Calculations on Fe<sub>13</sub>Ge<sub>3</sub> (Pm-3m, #221) (uniaxially strained by -1.5% along [110]) with CHGNet 0.3.0 (machine-learned potential) yield an E<sub>strained</sub> − E<sub>unstrained</sub> of -0.927 meV per atom and a uniaxial stress (tension positive) of 0.524 GPa.
With HSE06@PBE, we obtain for Al6AsP5 (Cm) (+2% uniaxial strain along [001]) a calculated direct band gap of 2.484 eV.
Calculations on V<sub>2</sub>Cr<sub>3</sub>Fe (R-3m, #166) with DFT-r2SCAN yield an electronic density of states near the Fermi level (within about 0.2 eV) of 1.468 states/eV per atom.
Calculations on CsAgCdSe2 (I-4m2) with DFT-r2SCAN yield an electron effective mass of 0.20 m₀.
Calculations on RhTeBr (C2/m) with rVV10 yield a calculated E<sub>gap</sub> of 0.47 eV.
With DFT-r2SCAN, we obtain for SrMnSb<sub>2</sub> (P4/nmm, #129) a cell volume per atom of 28.4 Å^3/atom.
With DFT-r2SCAN, we obtain for Pb2ZnSnTe4 (P2/m) an electronic density of states near the Fermi level (within about 0.2 eV) of 0.124 states/eV per atom.
Calculations on ZnBi<sub>2</sub> (P-3m1, #164) (strained +3.6% in shear between [1-100] and [0001]) with optB88-vdW (remark: doubtful) yield an E<sub>strained</sub> − E<sub>unstrained</sub> of -0.973 meV per atom.
Calculations on Mn<sub>2</sub>Ni<sub>4</sub>PtPd (Pmmm, #47) (biaxially strained by +0.75% in the (001) plane) with DFT-r2SCAN yield a unit-cell edge length a of 3.701 Å, a unit-cell edge length b of 3.723 Å, a c of 7.319 Å, a ρ of 10.64 g/cm3, a mean nearest-neighbor separation of 2.601 Å and a shortest Pd–neighbor distance in the first coordination shell of 2.602 Å.
With BEEF-vdW, we obtain for MoWCoNi<sub>2</sub>Si<sub>4</sub> (C2, #5) (under 4 GPa pressure) an electronic density of states near the Fermi level (within about 0.4 eV) of 0.532 states/eV per atom.
Measurements on AgF2 (Pbca) find a volume of 13.59 Å³/atom (diffraction). With DFT (LDA), we obtain for silver(II) fluoride (Cmce, #64) a cell volume per atom of 12.9 Å^3/atom.
Measurements on Ga0.6In0.4P (alloy, F-43m) find an optical gap of 1.85 eV (continuous film 3-3.5 nm thick on GaP(111), made by In ion implantation and annealing, optical absorption edge extrapolation). With DFT-HSE06, we obtain for In2Ga3P5 (Cm) (on the lattice of In2Ga3As5) a calculated E<sub>gap</sub> of 1.22 eV.
Calculations on CuSi (P63/mmc) with DFT (LDA) yield a cell volume per atom of 16.3 Å^3/atom.
Calculations on Nb<sub>2</sub>Sn (P6<sub>3</sub>/mmc, #194) with MACE-MPA-0 (machine-learned potential) yield an elastic constant C<sub>44</sub> of 25.17 GPa, a Poisson's ratio from the Hill-averaged bulk and shear moduli of 0.363, a polycrystalline longitudinal sound velocity of 5.143 km s⁻¹, a shear sound speed (polycrystalline) of 2.388 km s⁻¹ and a Debye temperature derived from elastic moduli of 300.6 K.
Calculations on W3Ir (Pm-3n) with DFT-r2SCAN yield a ρ of 19.79 g/cm3, a mean nearest-neighbor separation of 2.573 Å, a unit-cell edge length a of 4.998 Å and a W-site bond length averaged over the 14 nearest neighbours of 2.904 Å.
Calculations on LaMo<sub>2</sub>SiGeC (P4mm, #99) with r2SCAN+SOC yield an electronic density of states near the Fermi level (within about 0.2 eV) of 0.426 states/eV per atom.
With GW (G0W0@HSE06), we obtain for C<sub>2</sub>H<sub>8</sub>N<sub>2</sub> (P2<sub>1</sub>/c, #14) (under 2 GPa pressure) a calculated E<sub>gap</sub> of 7.54 eV.
Calculations on strontium stannate (Imma, #74) (uniaxially strained by +2.4% along [010]) with DFT-r2SCAN yield an E<sub>strained</sub> − E<sub>unstrained</sub> of 5.052 meV per atom and a uniaxial stress (tension positive) of 5.160 GPa.
With PET-MAD-S 1.6 (machine-learned potential), we obtain for Ga<sub>3</sub>AlPSb<sub>3</sub> (Pmm2, #25) a shear modulus (VRH average) of 34.41 GPa, a Hill-averaged Young's modulus of 85.64 GPa, a Poisson's ratio from the Hill-averaged bulk and shear moduli of 0.245, an empirically estimated Vickers hardness of 5.195 GPa, a polycrystalline longitudinal sound velocity of 4.544 km s⁻¹ and a shear sound speed (polycrystalline) of 2.642 km s⁻¹.
With BEEF-vdW, we obtain for KRhS2 (R3m) a Debye temperature derived from elastic moduli of 340.5 K.
With PBEsol+DMFT, we obtain for Fe<sub>2</sub>Co<sub>5</sub>Ni<sub>5</sub> (C2/m, #12) a calculated E<sub>gap</sub> of 0.00 eV.
With MS-B86bl, we obtain for Cr3Ge (Pm-3n) (-4.5% biaxial strain in the (111) plane, other dimensions held) (remark: doubtful: the average over energy may be far from the value at the Fermi level itself, and can even change the other way) an electronic density of states near the Fermi level (within about 0.2 eV) of 0.644 states/eV per atom.
When Mn2RuGa (C1b, F-43m) is measured, the saturation moment per atom is 0.1 μB (cubic film). Calculations on Mn<sub>2</sub>RuGa (P4/mmm, #123) with DFT-PBEsol yield a magnetization M of 0.00 μB per atom.
With DFT-HSE06, we obtain for MgZr2Pt9 (P4/mmm) (+2% biaxial strain in the (110) plane) a calculated E<sub>gap</sub> of 0.00 eV.